Simulation summary

Q: What does SevenNet-l3i5 (machine-learned potential) give for Be2Si2NAs3 (C2, No. 5)?
A: The E_form is -0.32 eV/atom.

Q: What does GGA-PBEsol give for AlY2Si (Amm2, No. 38)?
A: The E_form is -0.71 eV/atom.

Q: What does HSE06 hybrid DFT give for In4Au3Co (P-3m1, No. 164)?
A: The E_form is -0.04 eV/atom.

Q: What does HSE06 hybrid DFT give for ordered Hf0.5Zr0.5IrCoIn (P-4m2, No. 115) (remark: doubtful: it includes the strain energy of another functional's geometry)?
A: The E_form is -0.70 eV/atom.

Task: estimate the DFT-LDA result for C6H9GaF3NO (P21/c) (remark: doubtful: it includes the strain energy of another functional's geometry).
Answer: E_form -0.78 eV/atom

Q: What does SOGGA give for ordered TiSe0.5S0.5 (P-3m1, No. 164) (remark: doubtful: it includes the strain energy of another functional's geometry)?
A: The E_form is -1.39 eV/atom.

Task: estimate the rVV10 result for TiW2O6 (P-6m2, No. 187).
Answer: E_form -2.21 eV/atom

Q: What does WC give for VTiZrN3 (P3m1, No. 156) (remark: doubtful: it includes the strain energy of another functional's geometry)?
A: The E_form is -1.63 eV/atom.

Task: estimate the optB88-vdW result for PtTi2SiGe (I4/m, No. 87) (remark: doubtful: it includes the strain energy of another functional's geometry).
Answer: E_form -0.72 eV/atom

Task: estimate the RPA@PBEsol result for GaAlMn2N (P4/mmm, No. 123) (remark: doubtful: it includes the strain energy of another functional's geometry).
Answer: E_form -0.16 eV/atom

Task: estimate the SevenNet-0 (machine-learned potential) result for Al3CuNiPdY3 (P-6, No. 174).
Answer: E_form -0.68 eV/atom

Task: estimate the GGA-PBEsol result for SnU (P4/mmm, No. 123).
Answer: E_form 0.12 eV/atom

Q: What does r2SCAN meta-GGA give for ZnCu2Fe (P4/mmm, No. 123) (remark: doubtful: it includes the strain energy of another functional's geometry)?
A: The E_form is 0.17 eV/atom.

Q: What does GGA-PBEsol give for Pb2BaCs2Te4 (C2/m, No. 12)?
A: The E_form is -0.90 eV/atom.

Q: What does r2SCAN meta-GGA give for SnMgPb2S4 (R-3m, No. 166)?
A: The E_form is -0.82 eV/atom.

Q: What does r2SCAN meta-GGA give for Ti2Se3 (P21/m)?
A: The E_form is -1.36 eV/atom.

When InNi2Ti (Fm-3m) is measured, the formation enthalpy is -114 kJ/mol (by high-temperature direct reaction calorimetry).
Task: estimate the RPA@r²SCAN result for InNi2Ti (P4/mmm, No. 123).
Answer: E_form -0.36 eV/atom

Q: What does DFT-LDA give for CaMgCoGa2 (P4/mmm) (remark: doubtful: it includes the strain energy of another functional's geometry)?
A: The E_form is -0.29 eV/atom.

Task: estimate the PET-MAD-S 1.6 (machine-learned potential) result for AuCu2Hg (I-4m2).
Answer: E_form 0.09 eV/atom

Q: What does TM give for GaHgIr2 (Fm-3m, No. 225)?
A: The E_form is 0.13 eV/atom.

Task: estimate the rev-vdW-DF2 result for GaAlS3 (R3m, No. 160).
Answer: E_form -0.92 eV/atom

Task: estimate the OFR2 result for Pt3Sc2Mg2 (R-3m, No. 166) (remark: doubtful: it includes the strain energy of another functional's geometry).
Answer: E_form -1.01 eV/atom

Q: What does DFT-LDA give for PdCo7 (P-6m2, No. 187) (remark: doubtful: it includes the strain energy of another functional's geometry)?
A: The E_form is 0.06 eV/atom.

Task: estimate the r2SCAN meta-GGA result for SnZnTm (P63/mmc, No. 194) (remark: doubtful: the cells may be in different spin or electronic states, so their differences needn't come from the stated change).
Answer: E_form -0.54 eV/atom

Task: estimate the DFT-LDA result for CdAl2B6 (P6/mmm).
Answer: E_form 0.22 eV/atom

Q: What does DFT-LDA give for In2CoFe4 (R-3m, No. 166)?
A: The E_form is 0.13 eV/atom.

Task: estimate the PET-OMat-S (machine-learned potential) result for Al6Co (R-3m, No. 166).
Answer: E_form -0.09 eV/atom

Q: What does r2SCAN meta-GGA give for Ti5Ge3O (P63/mcm, No. 193)?
A: The E_form is -1.27 eV/atom.

Q: What does GGA-PBEsol give for NbV2Ge2 (P4/mbm, No. 127)?
A: The E_form is -0.33 eV/atom.

Q: What does HSE06 hybrid DFT give for ordered Hg0.8Zn0.2Se0.4Te0.6 (R3m, No. 160) (remark: doubtful: it includes the strain energy of another functional's geometry)?
A: The E_form is -0.34 eV/atom.

Task: estimate the r2SCAN meta-GGA result for wurtz-stannite CdAg2SiS4.
Answer: E_form -0.58 eV/atom

Q: What does rVV10 give for Tl2PdHg2Cl8 (C2/m)?
A: The E_form is -0.89 eV/atom.